At the PBE+U level, Eu6Co6P17 (I-43m) shows a lattice constant a of 10.27 angstrom.
At the DFT-LDA level, Cr3MnSi4 (R3) (+1.6% biaxial strain in the (0001) plane) shows a lattice constant a of 6.477 angstrom, a unit cell dimension c of 7.673 angstrom, a crystal density of 5.778 g/cc, a ⟨dNN⟩ of 2.280 angstrom, a distance from chromium to the closest atom in its first coordination shell of 2.301 angstrom and a largest Cr–ligand distance in the first coordination shell of 2.797 angstrom.
At the PBE+U level, Rb2K2Mn2O5 (P21/c) shows a lattice constant a of 6.685 angstrom, a length of lattice vector b of 6.392 angstrom, a unit cell dimension c of 10.06 angstrom and a β (conventional cell) of 100.4 degrees.
Measurements on NaMgAs (P4/nmm) find a = 4.422 Å. According to r2SCAN meta-GGA, NaMgAs (P4/nmm) has a lattice constant a of 4.395 angstrom, a unit cell dimension c of 7.107 angstrom, a crystal density of 2.957 g/cc, a ⟨dNN⟩ of 2.774 angstrom, a distance from magnesium to the closest atom in its first coordination shell of 2.679 angstrom and a largest Mg–ligand distance in the first coordination shell of 2.679 angstrom.
Experiment gives unstrained CdSe (cadmoselite, hexagonal, P63mc) a density of 5.673 g/cm³ (298 K, X-ray cell volume). Experiment gives unstrained CdSe (wurtzite, P63mc) a = 4.3, c = 7.01 Å (300 K). At the DFT (PBEsol) level, wurtzite cadmium selenide (P63mc) (-0.8% biaxial strain in the (11-20) plane) shows a lattice constant a of 4.292 angstrom, a unit cell dimension c of 6.975 angstrom, a crystal density of 5.663 g/cc, a ⟨dNN⟩ of 2.628 angstrom, a distance from cadmium to the closest atom in its first coordination shell of 2.628 angstrom and a largest Cd–ligand distance in the first coordination shell of 2.634 angstrom.
At the DFT (PBE) level, MgCdSn2O4 (Amm2) shows a lattice constant a of 3.255 angstrom, a length of lattice vector b of 9.049 angstrom, a unit cell dimension c of 8.523 angstrom, a crystal density of 5.796 g/cc and a ⟨dNN⟩ of 2.136 angstrom.
At the PBE+U level, RbMnFeF6 (C2/c) shows a lattice constant a of 10.66 angstrom, a length of lattice vector b of 10.71 angstrom, a unit cell dimension c of 7.505 angstrom and a β (conventional cell) of 134.5 degrees.
At the PBE+D3(BJ) level, WMo3Te8 (Pm) shows a lattice constant a of 6.309 angstrom, a length of lattice vector b of 3.469 angstrom, a unit cell dimension c of 13.28 angstrom, a crystal density of 8.550 g/cc, a ⟨dNN⟩ of 2.728 angstrom and a β (conventional cell) of 94.16 degrees.
When unstrained AlCu (η, C2/m) is measured, the density is 5.31 g/cm³. According to DFT-LDA, AlCu (P-6m2) (+1.6% biaxial strain in the (0001) plane) has a lattice constant a of 2.775 angstrom, a unit cell dimension c of 3.944 angstrom, a crystal density of 5.715 g/cc, a ⟨dNN⟩ of 2.541 angstrom, a distance from aluminum to the closest atom in its first coordination shell of 2.541 angstrom and a largest Al–ligand distance in the first coordination shell of 2.775 angstrom.
According to DFT (PBEsol), MgZn3O4 (Amm2) (-1.2% biaxial strain in the (010) plane) has a lattice constant a of 3.224 angstrom, a length of lattice vector b of 7.901 angstrom, a unit cell dimension c of 7.697 angstrom, a crystal density of 4.817 g/cc, a ⟨dNN⟩ of 1.936 angstrom and a distance from magnesium to the closest atom in its first coordination shell of 1.928 angstrom.
At the DFT (PBEsol) level, CuVSSe (Pmm2) shows a lattice constant a of 3.856 angstrom, a length of lattice vector b of 3.862 angstrom, a unit cell dimension c of 5.248 angstrom, a crystal density of 4.791 g/cc, a ⟨dNN⟩ of 2.292 angstrom and a distance from selenium to the closest atom in its first coordination shell of 2.410 angstrom.
At the DFT (PBEsol) level, CoCuSi2 (Pmc21) shows a lattice constant a of 3.323 angstrom, a length of lattice vector b of 5.656 angstrom, a unit cell dimension c of 5.185 angstrom, a crystal density of 6.088 g/cc, a ⟨dNN⟩ of 2.278 angstrom and a distance from cobalt to the closest atom in its first coordination shell of 2.241 angstrom.
As measured, FePd (P4/mmm) has a = 2.73, c = 3.73 Å (L1_0, small primitive tetragonal cell). According to DFT (PBEsol), L10 iron palladium (P4/mmm) has a lattice constant a of 2.665 angstrom, a unit cell dimension c of 3.710 angstrom, a crystal density of 10.22 g/cc and a ⟨dNN⟩ of 2.644 angstrom.
Experiment gives Ag3Sb (Pmm2) a = 2.979, b = 4.813, c = 5.215 Å (diffraction, on the paper's own axes). Experiment gives unstrained Ag3Sb (dyscrasite, Pmm2) a density of 9.74 g/cm³. According to r2SCAN meta-GGA, dyscrasite (Ag3Sb) (Pmm2) (+0.8% uniaxial strain along [100]) has a lattice constant a of 3.215 angstrom, a length of lattice vector b of 4.696 angstrom, a unit cell dimension c of 5.224 angstrom, a crystal density of 9.378 g/cc, a ⟨dNN⟩ of 2.919 angstrom and a distance from antimony to the closest atom in its first coordination shell of 2.958 angstrom.
At the DFT (PBE) level, Ba3HfTi2O9 (Amm2) (+2% uniaxial strain along [001]) shows a lattice constant a of 4.059 angstrom, a length of lattice vector b of 17.39 angstrom, a unit cell dimension c of 5.913 angstrom, a crystal density of 6.606 g/cc, a ⟨dNN⟩ of 2.124 angstrom and a distance from hafnium to the closest atom in its first coordination shell of 2.035 angstrom.
According to DFT (PBEsol), ReIrCu2N6 (R-3) (at 4 GPa) has a lattice constant a of 5.073 angstrom, a unit cell dimension c of 13.46 angstrom, a crystal density of 9.789 g/cc and a ⟨dNN⟩ of 1.932 angstrom.